Calculated properties

MS1 run on NiLi₃H₆ (C2/m, #12) finished: mean density of states in a window of roughly ±0.2 eV centred on EF = 0.178 states/eV per atom
GGA-PBEsol run on NiMn₂W (P4/mmm, #123) finished: mean density of states in a window of roughly ±0.2 eV centred on EF = 0.853 states/eV per atom, ⟨vF⟩ = 3.417 10⁵ m/s, spin polarization near the Fermi level = -5.63 %, G_Hill = 128.3 GPa, Young's modulus E in the Hill approximation = 333.3 GPa, elastic constant C11 = 362.6 GPa
SevenNet-0 (machine-learned potential) run on Cd₃Pb₂Se₃Te₂ (R3m, #160) finished: heat of formation = -0.49 eV atom⁻¹
r²SCAN run on C14 Cr₂Ti (P6₃/mmc, #194), -2.25% biaxial strain in (10-10), no Poisson relaxation finished: mean density of states in a window of roughly ±0.4 eV centred on EF = 0.638 states/eV per atom, mean in-plane stress (negative in compression) = -11.97 GPa
revTPSS run on TiSiO₄ (I4₁/a, #88), +3% uniaxial deformation along [110] (remark: doubtful) finished: conduction-band effective mass = 3.59 m_e
r2SCAN+D3(BJ)-ATM run on PtHf₈ (I4/mmm, #139) finished: calculated band-gap energy = 0.00 eV
r²SCAN run on ordered Ta₀.₅Nb₀.₅Ru₂ (P-3m1, #164) finished: mean density of states in a window of roughly ±0.4 eV centred on EF = 0.957 states/eV per atom
GGA-PBEsol run on Ga₄CoMn₃ (P4/mmm, #123), under biaxial strain of +1% in the (110) plane finished: unit cell dimension a = 2.723 Å, length of lattice vector c = 13.75 Å, density = 8.189 g cm⁻³, mean distance to the closest neighbouring atom = 2.549 Å, smallest first-neighbour distance of gallium = 2.461 Å, first-shell Ga bond distance (max.) = 2.723 Å
HSE06+D3(BJ) run on Hf₃Te₂ (I4/mmm, #139), +2.25% strain along the [100] axis, no transverse cell relaxation finished: mean density of states in a window of roughly ±0.2 eV centred on EF = 0.310 states/eV per atom
GGA-PBEsol run on SnPb₃SeTe₃ (R3m, #160) (remark: doubtful) finished: hole effective mass (harmonic mean over directions) = 0.081 m_e
HSE run on NaAgBaSe₂ (Cmme, #67), using the BaAgCuSe₂ cell parameters finished: K0 = 54 GPa
HSE run on Ca₃GeO₅ (P-43m, #215), under biaxial strain of -0.5% in the (001) plane finished: calculated band-gap energy = 4.06 eV
rev-vdW-DF2 run on LiH3NCl (P21) finished: lowest Γ-point phonon frequency excluding acoustic modes (imaginary reported as negative) = 65.47 1/cm
r2SCAN+rVV10 run on Ga₂CuLiSe₂S₂ (C2, #5) (remark: doubtful: it includes the strain energy of another functional's geometry) finished: heat of formation = -0.89 eV atom⁻¹
r²SCAN run on Sr2Pt6Si (C2/m), +3% uniaxial strain along [100] finished: unit cell dimension a = 10.13 Å, b = 5.659 Å, length of lattice vector c = 6.133 Å, density = 13.47 g cm⁻³, mean distance to the closest neighbouring atom = 2.576 Å, smallest first-neighbour distance of platinum = 2.454 Å
GGA-PBEsol run on Cd₂BaP₂ (P-3m1, #164), under biaxial strain of -3% in the (11-20) plane finished: calculated band-gap energy = 0.60 eV [observed: unstrained Cd2BaP2 (P-3m1): band gap 1.46 eV (powder, photoluminescence)]
PET-MAD-S 1.6 (machine-learned potential) run on AuPt₃Sb₈ (R-3, #148) finished: lowest Γ-point phonon frequency excluding acoustic modes (imaginary reported as negative) = 60.14 1/cm
r²SCAN run on ZnIrY₂ (P4/mmm, #123) (remark: doubtful) finished: ⟨vF⟩ = 5.571 10⁵ m/s
rVV10 run on TeSe2 (C2) finished: volume per atom = 29.2 Å³ per atom
WC run on Ti2CoVSi2 (R3m) finished: calculated band-gap energy = 0.00 eV
SCAN run on dimorphite (As₄S₃), under biaxial strain of +1% in the (001) plane finished: hole effective mass (harmonic mean over directions) = 1.816 m_e
SevenNet-0 (machine-learned potential) run on LiP3O8 (C2/m) finished: lowest Γ-point phonon frequency excluding acoustic modes (imaginary reported as negative) = -105.6 1/cm
DFT-LDA run on Ag₂SiO₃ (P2₁2₁2₁, #19), under biaxial strain of +1.5% in the (001) plane finished: calculated band-gap energy = 0.70 eV
rVV10 run on CH₃SiNO (Pnma, #62), P = 4 GPa (remark: without LO-TO splitting) finished: ω_max(Γ) = 2299 1/cm
SevenNet-l3i5 (machine-learned potential) run on AlCuMg₂ (P6₃/mmc, #194) finished: G_Hill = 23.11 GPa, Young's modulus E in the Hill approximation = 62.04 GPa, elastic constant C11 = 102.7 GPa, elastic constant C12 = 64.07 GPa, elastic constant C13 = 40.35 GPa, elastic constant C33 = 99.38 GPa
HSE run on Ag (Im-3m, #229), P = 2.5 GPa finished: mean density of states in a window of roughly ±0.2 eV centred on EF = 0.243 states/eV per atom, ⟨vF⟩ = 16.16 10⁵ m/s
r²SCAN run on Nb₂Mg₃Se₈ (C2/m, #12) (remark: doubtful) finished: hole effective mass (harmonic mean over directions) = 0.973 m_e
optPBE-vdW run on Ti₂HfLuN₄ (P2/m, #10) finished: mean density of states in a window of roughly ±0.2 eV centred on EF = 0.397 states/eV per atom
GGA-PBEsol run on GaSc₄YN₆ (P3m1, #156) finished: heat of formation = -1.67 eV atom⁻¹
r²SCAN run on Ag12CuIn3 (P4/mmm) finished: calculated band-gap energy = 0.00 eV
GGA-PBEsol run on Mo₃Ti₅C₂N₂ (C2, #5), [100], [010] shear strain component = +2.25% finished: mean density of states in a window of roughly ±0.4 eV centred on EF = 0.644 states/eV per atom, strain energy Es = 1.876 meV/atom, stress in shear = 2.193 GPa
r²SCAN run on Ca2Sn3O8 (C2/m) finished: K0 = 122 GPa